Simulation summary

## Pb2H2Cl4 (P21/c)
HSE results
computed energy band gap: 1.43 eV

## CsKNH5 (Cm)
rev-vdW-DF2 results
computed energy band gap: 3.03 eV

## Ta6FeP2 (P-62m), +1.12% shear strain between [1-100] and [11-20]
r²SCAN results
computed energy band gap: 0.00 eV

## Fe3As (Pm-3n)
r²SCAN+SOC results
computed energy band gap: 0.00 eV

## Ti3Nb2C4 (C2/m), -3.6% biaxial strain in the (010) plane, other dimensions held
r²SCAN results
computed energy band gap: 0.00 eV

## ordered Hg0.6Zn0.4Se (Cm), +3% uniaxial strain along [100]
vdW-DF2 results
computed energy band gap: 0.00 eV

## ordered MgSn0.5Si0.5N2 (Ama2)
GGA-PBEsol results
computed energy band gap: 0.81 eV

## PbSnCuSe3 (P21/m)
HSE results
computed energy band gap: 0.00 eV

## MgBe3Te4 (P-43m)
HSE results
computed energy band gap: 2.79 eV

## CuCd2InSe4 (I-42m)
HSE results
computed energy band gap: 1.07 eV
experimental value: CuCd2InSe4 (alloy, F-43m): band gap = 1.05 eV

## ordered TiSe1.5Te0.5 (P-6m2), +2.4% uniaxial strain along [0001], other dimensions held
v2-sregTM results
computed energy band gap: 0.00 eV

## TiZnGa (P63/mmc)
HSE results
computed energy band gap: 0.00 eV